Formula; Space group; System; expt.; Theory; Remark; Result
CaCu2Al; -; (11-20) film, about 10 Å thick, with Si for the outermost Al; -; vdW-DF-cx; -; work function 3.4 eV
Ni5V (110) surface; C2/m, no. 12; film 12.5 angstroms in thickness; -; PBEsol; -; work function 4.9 eV
Na2H6PtO6; P-3, no. 147; -; volume = 9.33 Å³/atom (diffraction); HSE06+D3; -; volume 9 Å³/atom
W2Mo4RuIr; Pmmm; -; -; r2SCAN; -; formation energy 0.0 eV/atom
In2CuAu9; P4/mmm, no. 123; neutral interstitial Au, 24-site supercell; -; LDA; -; density of states within about 0.4 eV of the Fermi level 0.303 states/eV per atom
ordered AlAs0.5Sb0.5; I-42d, no. 122; -; -; PBEsol; doubtful; "mean electronic relative permittivity 10.95; long-wavelength refractive index (mean over directions) 3.309"
InSc8S4; I4/m, no. 87; neutral interstitial Sc, 26-site supercell; -; r²SCAN+rVV10; -; density of states within about 0.4 eV of the Fermi level 0.697 states/eV per atom
Co2V3Zr; Fmm2, no. 42; -; -; r2SCAN; -; volume 14 Å³/atom